Simulation summary

hexagonal Cl<sub>2</sub>N<sub>2</sub>NbSc (space group P-6m2) by DFT-PBEsol -> volume 17 Å³ per atom
trigonal ordered GaAl<sub>0.5</sub>In<sub>0.5</sub>NAs (space group P3m1) by DFT-PBE -> volume 18 Å³ per atom
trigonal ordered In<sub>0.25</sub>Ga<sub>0.75</sub>Te<sub>0.375</sub>Se<sub>0.625</sub> (space group P3m1) by r2SCAN+D3(BJ) -> volume 28 Å³ per atom
willemite-II trisilicon tetranitride, uniaxially strained by -3% along [001] by MACE-MPA-0 (machine-learned potential) -> volume 10 Å³ per atom [lab value: unstrained Si3N4 (P63/m): volume = 10.39 Å³/atom (200 K, diffraction)]